DFT results

An atomically thin sheet of PdPtSe2S2 was studied in HSE06@PBE, where its electron affinity equals 3.9 eV.
Within r2SCAN meta-GGA, intermetallic W2IrPt (No. 25) is found to have a lattice constant a of 2.758 Å, a lattice constant b of 4.471 Å, a lattice constant c of 4.900 Å, a density of 20.75 g/cm³, a mean distance to the nearest neighbour of 2.743 Å and a shortest distance from Pt to its first shell of neighbours of 2.744 Å.
PBr3 (phosphorus tribromide) (No. 173) (+1% biaxial strain in the (0001) plane, other dimensions held) was studied in r2SCAN+D3(BJ), where its calculated smallest direct gap equals 3.458 eV.
Within DFT (PBE), Na2Ge2Br3I3 (Pmmm) (at 1.5 GPa) is found to have a lattice constant a of 5.328 Å, a lattice constant b of 5.581 Å, a lattice constant c of 11.70 Å, a density of 3.874 g/cm³, a mean distance to the nearest neighbour of 2.959 Å and a mean distance from the Na site to its 12 nearest neighbours of 3.957 Å.
BaEu2Zr2Te7 (Cccm) was studied in PBE+U, where its lattice constant a equals 8.125 Å, its lattice constant b equals 27.40 Å and its lattice constant c equals 7.919 Å.
NaLaTi2O6 (Amm2) was studied in SevenNet-0+D3(BJ) (machine-learned potential), where its volume equals 12 Å³/atom.
intermetallic Eu2Rh3Ag7 (No. 10) was studied in PBE+U, where its volume equals 21 Å³/atom.
intermetallic W6Ag (No. 69) (-0.8% biaxial strain in the (100) plane) was studied in DFT (PBEsol), where its density of states within about 0.2 eV of the Fermi level equals 0.509 states/eV per atom and its mean in-plane stress, positive in tension equals -3.213 GPa.
Within DFT (PBE), ordered Sn0.25Ge0.25Si0.5O2 (No. 1) (+1.5% uniaxial strain along [001]) is found to have a mean electron effective mass of 0.73 m_e.
Within DFT (PBE), ordered Ta0.5Nb0.5N (No. 187) (+1% biaxial strain in the (11-20) plane) is found to have a density of states within about 0.2 eV of the Fermi level of 0.194 states/eV per atom, a mean Fermi velocity of 4.093 10⁵ m/s, an energy relative to the unstrained cell of 4.292 meV/atom and a mean in-plane stress, positive in tension of 6.385 GPa.
AuSbAsBr (No. 156) (at 2 GPa) was studied in PET-MAD-S 1.6 (machine-learned potential), where its volume equals 24 Å³/atom.
SrPbHf2O6 (P4/mmm) was studied in DFT (PBE) (remark: without LO-TO splitting), where its highest zone-center phonon frequency equals 754 cm-1.
Within r2SCAN meta-GGA, PtZnSeTe (No. 123) is found to have a density of states within about 0.2 eV of the Fermi level of 0.283 states/eV per atom and a mean Fermi velocity of 10.98 10⁵ m/s.
An atomically thin sheet of tungsten tin sulfide WSn2S6 was studied in MACE-MPA-0 (machine-learned potential), where its formation energy equals -0.2 eV/atom.
the lead germanide Pb3Ge5 (No. 156) was studied in DFT (PBE), where its density of states within about 0.2 eV of the Fermi level equals 0.337 states/eV per atom.
V6SiAs (No. 200) (-1% uniaxial strain along [001]) was studied in r2SCAN meta-GGA, where its volume equals 13 Å³/atom.
calcite-type cobalt(II) carbonate was studied in r2SCAN meta-GGA, where its calculated smallest direct gap equals 1.746 eV.
ordered Mg0.25Cd0.25Zn0.5S (No. 156) was studied in PBEsol+D3(BJ), where its hole mass (harmonic mean over directions) equals 0.500 m_e.
the strontium indium cobalt oxide Sr3InCoO6 (No. 167) was studied in PBE+U, where its largest spin moment on one atom equals 0.000 μB.
the lanthanum manganese aluminum oxide La2MnAlO6 (No. 123) (at 2.5 GPa) was studied in DFT (PBEsol), where its lattice constant a equals 3.803 Å, its lattice constant c equals 7.548 Å, its density equals 6.931 g/cm³, its mean distance to the nearest neighbour equals 2.042 Å, its shortest distance from Al to its first shell of neighbours equals 1.852 Å and its longest distance from Al to its first shell of neighbours equals 1.902 Å.
HfSiO4 (hafnium orthosilicate) (No. 216) (-1% biaxial strain in the (001) plane) was studied in DFT (PBE), where its lowest optical phonon at the zone centre (negative if imaginary) equals 16.86 cm⁻¹ and its mean electronic relative permittivity equals 2.233. In experiments on unstrained HfSiO4 (phase not stated), the electronic permittivity is 3.8.
WSeS (tungsten sulfoselenide) (No. 8) (+2% biaxial strain in the (001) plane, other dimensions held) was studied in PBE+D3(BJ), where its calculated smallest direct gap equals 0.879 eV. As measured, WSeS (alloy, P63/mmc) has an optical gap of 1.77 eV (1 layer, micro-photoluminescence peak).
Within DFT (PBEsol), the yttrium scandium indium nitride YSc2InN4 (No. 166) (-3.6% uniaxial strain along [0001]) (remark: without LO-TO splitting) is found to have a highest zone-center phonon frequency of 617 cm-1.
Within vdW-DF-C09, NaScTi2O6 (P4/mmm) is found to have a volume of 11 Å³/atom.